Calculated properties

TM gives ordered Mn2FeGe0.5Si0.5 (P-4m2, #115) ((001) in-plane biaxial strain of -3.6%, no out-of-plane cell relaxation) a calculated band gap of 0.0 eV.
SCAN+rVV10 gives Hf4C2AsS (P-6m2, #187) (-1% [0001] uniaxial strain) a density of states within about 0.2 eV of the Fermi energy of 0.332 states/eV per atom.
HSE predicts that gallium(III) telluride (I41md, #109) has a calculated band gap of 1.6 eV. As measured, Ga2Te3 (F-43m) has a band gap of 1.1 eV (298 K).
DD-r2SCANH predicts that C3Cl3N3 (C2/c, #15) has a calculated band gap of 7.5 eV.
SevenNet-l3i5 (machine-learned potential) gives ScSbSTe2 (Imm2, #44) (remark: without LO-TO splitting) a highest-frequency Γ mode without LO–TO splitting of 273 cm^-1.
HSE06+D3 gives C8H6N2O2S4 (P-1, #2) (pressure: 6 GPa) a calculated band gap of 1.3 eV.
HSE gives RbSeO4 (P-1, #2) a calculated band gap of 5.4 eV.
HSE06+D3(BJ) gives C2N2S (Pbca, #61) ((100) in-plane biaxial strain of +3%, no out-of-plane cell relaxation) a calculated lowest direct band-gap energy E_dir of 5.095 eV and a directionally averaged hole effective mass (harmonic mean) of 4.781 m0.
DFT-LDA predicts that carbon dioxide (Cmce, #64) (pressure: 0.5 GPa) (remark: without LO-TO splitting) has a highest-frequency Γ mode without LO–TO splitting of 2395 cm^-1. As measured, CO2 (alpha-CO2 (cubic), Pa-3) has a highest zone-centre phonon of 2344 cm⁻¹ (film, 65 K, infrared transmission spectroscopy).
r²SCAN predicts that In2Al4N3As3 (Cm, #8) (remark: doubtful: the result may have an error that comes from the set-up or the analysis) has an avg. 1NN shell distance (In site) of 2.372 angstrom.
r²SCAN predicts that Pb2Sn3HgTe6 (C2/m) has a lattice parameter along the a axis of 19.86 angstrom, a unit-cell parameter b of 4.518 angstrom, a c lattice constant of 8.930 angstrom, a density of 7.385 g cm⁻³, a mean distance to the closest neighbouring atom of 3.145 angstrom and a cell angle beta (conventional cell) of 103.0 deg.
r²SCAN gives InAuSb (F-43m) a calculated band gap of 0.0 eV.
N12 gives URhGa (P-62m, #189) a volume of 18 Å³/atom.
vdW-DF-C09 predicts that cubic strontium titanate has a volume of 12 Å³/atom. Measurements on it find a volume of 11.91 Å³/atom (diffraction).
WC predicts that Pd3Mg (I4/mmm) (remark: doubtful: the average over energy may be far from the value at the Fermi level itself, and can even change the other way) has a density of states within about 0.2 eV of the Fermi energy of 0.720 states/eV per atom.
GGA-PBEsol gives Ag2ZnSiSSe3 (Cm, #8) (ordering with Cm symmetry, 50% of pairs unlike) a relative energy taking the Cm atomic ordering with 67% unlike-species pairs as zero of -18.22 meV atom⁻¹.
r2SCAN-L predicts that CaNi2Sb2 (I4/mmm) (remark: doubtful: it includes the strain energy of another functional's geometry) has an E_form of -0.5 eV/atom.
GGA-PBEsol gives ordered Si2.5Ge0.5N4 (Cc, #9) a calculated lowest direct band-gap energy E_dir of 4.235 eV.
r²SCAN predicts that Ca2ZnO3 (Immm, #71) (remark: doubtful) has a directionally averaged hole effective mass (harmonic mean) of 1.185 m0.
HSE predicts that Cs2BaPb2Te4 (C2/m, #12) ([001]–[010] shear strain: +3.6%) has a calculated lowest direct band-gap energy E_dir of 1.424 eV, a directionally averaged hole effective mass (harmonic mean) of 0.933 m0, an elastic strain energy of 0.995 meV atom⁻¹ and a σ_shear of 0.193 GPa.
HSE gives Fe3Si (Fm-3m) (+2.4% uniaxial strain along [001]) (remark: doubtful) a volume of 12 Å³/atom. Measurements on unstrained Fe3Si (Fm-3m) find a volume of 11.24 Å³/atom (diffraction).
GGA-PBEsol predicts that magnesium aluminate spinel (-1.5% [111] uniaxial strain) has a median photon energy of the optical transitions of 12.57 eV, an elastic strain energy of 2.434 meV atom⁻¹ and an axial stress under uniaxial loading (tensile positive) of -5.187 GPa.
HSE predicts that SnGe6Se3S2Te2 (Imm2) (at 4 GPa) has a calculated band gap of 0.0 eV.
PET-OMat-S (machine-learned potential) gives Mn4NiC2As (P-6m2, #187) an elastic stiffness c44 of 9.71 GPa, a ν (Hill average) of 0.407, a longitudinal acoustic velocity (polycrystalline average) of 5.240 km/s, a polycrystalline transverse sound velocity of 2.075 km/s and an elastic Debye temperature θ_D of 315.3 K.
GAM predicts that SrNiMnGe2 (I-4m2, #119) ((110) in-plane biaxial strain of -1.5%, no out-of-plane cell relaxation) (remark: doubtful) has an elastic strain energy of 4.953 meV atom⁻¹ and an average in-plane stress (tensile positive) of -2.289 GPa.
DFT-LDA predicts that LiCuN (Pmn21, #31) has a density of states within about 0.2 eV of the Fermi energy of 0.460 states/eV per atom.
MS-B86bl predicts that TiPd7 (P-6m2) has an E_form of -0.3 eV/atom.
vdW-DF2 predicts that Hg2Cd3S3Se2 (Imm2) (remark: doubtful: it includes the strain energy of another functional's geometry) has an E_form of -0.6 eV/atom.
PBEsol+SOC predicts that cesium sodium scandium chloride double perovskite (at the lattice parameters of Cs2NaTbCl6) (remark: doubtful) has an average electron effective mass of 3.16 m0.
r²SCAN gives ZnP2 (R3m) (+1% biaxial strain in the (11-20) plane) a c lattice constant of 15.06 angstrom, a density of 4.383 g cm⁻³, a mean distance to the closest neighbouring atom of 2.427 angstrom, a shortest bond length from Zn to its first coordination sphere of 2.613 angstrom, a maximum distance from Zn to its first-shell neighbors of 2.710 angstrom and a relative change in the (11-20) interplanar spacing of -0.698 %. Measurements on unstrained ZnP2 (β, monoclinic, P21/c) find a density of 3.55 g/cm³.
r²SCAN gives Mg4SSe3 (Amm2) (+3.6% biaxial strain in the (001) plane) a directionally averaged hole effective mass (harmonic mean) of 0.639 m0, an elastic strain energy of 8.831 meV atom⁻¹ and an average in-plane stress (tensile positive) of 1.495 GPa.
r²SCAN predicts that ε-iron monosilicide (P213, #198) has a calculated band gap of 0.3 eV. Experimentally, FeSi (P213) has a band gap of 0.06 eV (electrical transport).